Simulation summary

hexagonal lanthanum (0001)/tetragonal germanium dioxide (110) stack by r2SCAN+rVV10 → minimum distance across the interface d_min 2.37 Å, interface dipole Δ -2.51 eV
Zn0.125Cd0.875Se/Zn0.5Mg0.5Se0.5Te0.5 on Zn0.25Cd0.75Se(001) by HSE06 with spin–orbit coupling → band offset CBM(second layer) − CBM(first layer) 1.13 eV, band offset VBM(first layer) − VBM(second layer) -0.205 eV, computed Eg(first layer) 1.44 eV, computed Eg(second layer) 2.36 eV
amorphous Si0.6Zr0.4O1.22N0.52 on 4H-SiC by r2SCAN with hybrid band edges (remark: a learned potential made the glass) → hole tunneling barrier 1.32 eV
η-Ti₄Co₂O by r2SCAN → bulk modulus B 183 GPa [experiment: bulk modulus = 192 GPa (powder, 295 K, synchrotron XRD to 55.8 GPa)]
1T'-MoTe₂ (001)/tin selenide (100) [Pnma] stack by r2SCAN+rVV10 → minimum distance across the interface d_min 3.47 Å, interface dipole Δ 0.154 eV
sodium antimonide (101̄0)/SrCaSi (001) stack by r2SCAN+rVV10 → work of interfacial separation 0.621 J/m2, minimum distance across the interface d_min 3.03 Å, interface dipole Δ -0.338 eV
CaLuThB₃N₆ (space group #2) by r2SCAN → volume per atom 11.5 Å3/atom
NdPtAl₃ (space group #107) by r2SCAN → volume per atom 19.8 Å3/atom